Computed values

Task: estimate the evGW0 from r2SCAN result for lithiated spinel CoLiO2.
Answer: minimum direct band gap (evGW0) 3.37 eV

Task: estimate the evGW0 from r2SCAN result for SnCa2GeTe4 in No. 8.
Answer: minimum direct band gap (evGW0) 1.00 eV

Experimentally, BeTe (F-43m) has a smallest direct gap of 4.1 eV (298 K).
Task: estimate the evGW0 from r2SCAN result for wurtzite BeTe in No. 186.
Answer: minimum direct band gap (evGW0) 4.16 eV

Task: estimate the evGW0 from r2SCAN result for Be2B2O5 in No. 4.
Answer: minimum direct band gap (evGW0) 12.34 eV

Q: What does evGW0 from r2SCAN give for (PH4)Cl·3HF in No. 146?
A: The minimum direct band gap (evGW0) is 9.86 eV.

As measured, BN (hexagonal (layered), P63/mmc) has a smallest direct gap of 6.42 eV (film, 300 K, photocurrent excitation spectroscopy).
Task: estimate the evGW0 from r2SCAN result for w-BN in P63mc.
Answer: minimum direct band gap (evGW0) 11.01 eV

Task: estimate the evGW0 from r2SCAN result for (S4)(S6)(As4O6)2 in Cm.
Answer: minimum direct band gap (evGW0) 2.82 eV

Q: What does evGW0 from r2SCAN give for MgCs2P2O6 in No. 166?
A: The minimum direct band gap (evGW0) is 8.14 eV.

Q: What does evGW0 from r2SCAN give for CdGeS in No. 44?
A: The minimum direct band gap (evGW0) is 0.89 eV.

Q: What does evGW0 from r2SCAN give for YAlS3 in Ama2?
A: The minimum direct band gap (evGW0) is 4.35 eV.

Task: estimate the evGW0 from r2SCAN result for AlInSe3 in No. 8.
Answer: minimum direct band gap (evGW0) 2.39 eV

Q: What does evGW0 from r2SCAN give for IrPtP4 in P21/c?
A: The minimum direct band gap (evGW0) is 1.32 eV.

Q: What does evGW0 from r2SCAN give for NiAs-type MgS in P63/mmc?
A: The minimum direct band gap (evGW0) is 5.70 eV.

Q: What does evGW0 from r2SCAN give for Be2PN3 in Cmc21?
A: The minimum direct band gap (evGW0) is 7.51 eV.

Q: What does evGW0 from r2SCAN give for Bi2MgK4 in No. 166?
A: The minimum direct band gap (evGW0) is 1.39 eV.

Task: estimate the evGW0 from r2SCAN result for AlZnON in No. 25.
Answer: minimum direct band gap (evGW0) 3.39 eV

Q: What does evGW0 from r2SCAN give for Ga2BeGeN4 in No. 31?
A: The minimum direct band gap (evGW0) is 4.55 eV.

Q: What does evGW0 from r2SCAN give for BeB2ON2 in No. 36?
A: The minimum direct band gap (evGW0) is 8.88 eV.

Task: estimate the evGW0 from r2SCAN result for BeBON in No. 160.
Answer: minimum direct band gap (evGW0) 8.92 eV

Task: estimate the evGW0 from r2SCAN result for Mg3Al4N6 in P-3m1.
Answer: minimum direct band gap (evGW0) 2.41 eV

Task: estimate the evGW0 from r2SCAN result for spinel Al2ZnS4.
Answer: minimum direct band gap (evGW0) 4.19 eV

Q: What does evGW0 from r2SCAN give for GaInSe3 in No. 169?
A: The minimum direct band gap (evGW0) is 2.72 eV.

In the lab, SnZnO3 (R3c) shows a band gap of 3.4 eV.
Task: estimate the evGW0 from r2SCAN result for LiNbO3-type SnZnO3.
Answer: minimum direct band gap (evGW0) 3.92 eV

In the lab, CdTe (zincblende, F-43m) shows a band gap of 1.49 eV (298 K, direct).
Task: estimate the evGW0 from r2SCAN result for CdTe in R3m.
Answer: minimum direct band gap (evGW0) 1.97 eV